When delta1-MoN is calculated with GGA-PBE (remark: without LO-TO splitting), the top zone-centre optical mode is 487 cm⁻¹.
We ran DFT-LDA on B₂NAs (P6̄m2, #187) (in the B₂NP lattice) (remark: without LO-TO splitting) and found that its top zone-centre optical mode is 1376 cm⁻¹.
When PbS₂ (P4₂/nmc, #137) is calculated with PBE+D3(BJ) (remark: without LO-TO splitting), the top zone-centre optical mode is 298 cm⁻¹.
When IrAl₂ (P4/mmm, #123) is calculated with GGA-PBEsol (remark: without LO-TO splitting), the top zone-centre optical mode is 380 cm⁻¹.
When Au₃Ag₅ (Pm, #6) is calculated with EAM (force field) (remark: without LO-TO splitting), the top zone-centre optical mode is 162 cm⁻¹.
We ran r2SCAN meta-GGA on In2CH2 (I-4m2) (on the lattice of Y2CH2) (remark: without LO-TO splitting) and found that its top zone-centre optical mode is 788 cm⁻¹.
When ScTi₄AlN₂ (P6̄m2, #187) is calculated with MACE-MPA-0 (machine-learned potential) (remark: without LO-TO splitting), the top zone-centre optical mode is 508 cm⁻¹.
When BaAl₂HfO₆ (R32, #155) is calculated with SevenNet-l3i5 (machine-learned potential) (remark: without LO-TO splitting), the top zone-centre optical mode is 723 cm⁻¹.
We ran rev-vdW-DF2 on Bi₂SeTe₂ (R3m, #160) (remark: without LO-TO splitting) and found that its top zone-centre optical mode is 148 cm⁻¹. Measurements on Bi2SeTe2 (R-3m) find a highest zone-centre phonon of 155 cm⁻¹ (at 10 K, by Raman scattering, on a single crystal).
We ran r2SCAN meta-GGA on Pb₃S₂Se (P3̄m1, #164) (remark: without LO-TO splitting) and found that its top zone-centre optical mode is 236 cm⁻¹.
When ordered PbS₀.₅Se₀.₅ (P4̄m2, #115) is calculated with GGA-PBEsol (remark: without LO-TO splitting), the top zone-centre optical mode is 197 cm⁻¹.
When TlGaPAs (Pmm2) (+1.5% biaxial strain in the (001) plane) is calculated with GGA-PBEsol (remark: without LO-TO splitting), the top zone-centre optical mode is 301 cm⁻¹.
When InAlO₃ (R32, #155) is calculated with MACE-MPA-0 (machine-learned potential) (remark: without LO-TO splitting), the top zone-centre optical mode is 654 cm⁻¹.
When greenockite (CdS) (ε_biax = +2% in the (101̄0) plane) is calculated with Stillinger-Weber (force field) (remark: without LO-TO splitting), the top zone-centre optical mode is 375 cm⁻¹. Experimentally, CdS (F-43m) has a highest zone-centre phonon of 246 cm⁻¹ (film, 4.1 nm, 100 K, in situ resonant Raman).
When MgSiN2 (P3m1) is calculated with GGA-PBE (remark: without LO-TO splitting), the top zone-centre optical mode is 1026 cm⁻¹. In the lab, MgSiN2 (wurtzite-derived orthorhombic, Pna21) shows a highest zone-centre phonon of 1026 cm⁻¹ (powder, Raman).
We ran GGA-PBE on ordered NiAs₀.₅Sb₀.₅ (P6̄m2, #187) (remark: without LO-TO splitting) and found that its top zone-centre optical mode is 269 cm⁻¹.
We ran GGA-PBEsol on antifluorite Na₂O (ε_biax = +0.8% in the (110) plane) (remark: without LO-TO splitting) and found that its top zone-centre optical mode is 281 cm⁻¹.
We ran PET-MAD-S 1.6 (machine-learned potential) on anti-CdCl2-type Cs₂O (+2.4% biaxial strain parallel to (0001), zero out-of-plane strain) (remark: doubtful: it relaxed to a cell whose proportions differ from the given one's by over 8%; without LO-TO splitting) and found that its top zone-centre optical mode is 245 cm⁻¹.
We ran r2SCAN meta-GGA on B2 RuTa (Pm-3m) (remark: without LO-TO splitting) and found that its top zone-centre optical mode is 140 cm⁻¹.
When CsCl-type LiAu is calculated with r2SCAN meta-GGA (remark: without LO-TO splitting), the top zone-centre optical mode is 330 cm⁻¹.
We ran SevenNet-0+D3(BJ) (machine-learned potential) on AsSb₃Se₃Te₃ (R3m, #160) (remark: without LO-TO splitting) and found that its top zone-centre optical mode is 193 cm⁻¹.
We ran GGA-PBEsol on Li₂ZrF₆ (P3̄1m, #162) (ε_biax = -0.5% in the (0001) plane) (remark: without LO-TO splitting) and found that its top zone-centre optical mode is 573 cm⁻¹.
We ran rVV10 on SbNbSe₄ (P6̄m2, #187) (remark: without LO-TO splitting) and found that its top zone-centre optical mode is 247 cm⁻¹.
When In₂GaSb₃ (I4̄m2, #119) is calculated with GGA-PBE (remark: without LO-TO splitting), the top zone-centre optical mode is 197 cm⁻¹.